Computed values

GaInAg2Te4 in I-4; HSE06 hybrid DFT; theoretical band gap Eg 1.08 eV; vs measured: AgGa0.5In0.5Te2 (alloy, I-42d): band gap 1.16 eV (film, 295 K, optical absorption edge)
(101)-oriented SnGa4Sb2S surface in I-42m; r²SCAN+rVV10; E_surf 0.69 J m⁻²
(011)-oriented alpha-CuI2O6 surface; r²SCAN+U+rVV10 (remark: may be polar); E_surf 0.66 J m⁻²
(10-11)-oriented ε-NbN surface in P6_3/mmc; r2SCAN meta-GGA; workfunction 3.93 eV; vs measured: NbN (phase not stated): work function 3.92 eV
SnPt2Y in P6_3/mmc; r²SCAN+rVV10; V/N 19.9 A^3/atom
(01-18)-oriented Ga3Au3Li surface in R3m; r2SCAN meta-GGA; E_surf 0.57 J m⁻²
LaAgSi2 in Cmcm; r2SCAN meta-GGA; compression modulus 93 GPa
Mo2W3Nb2 in I4/mmm; r2SCAN meta-GGA; G-modulus 112 GPa; modulus of elasticity 294 GPa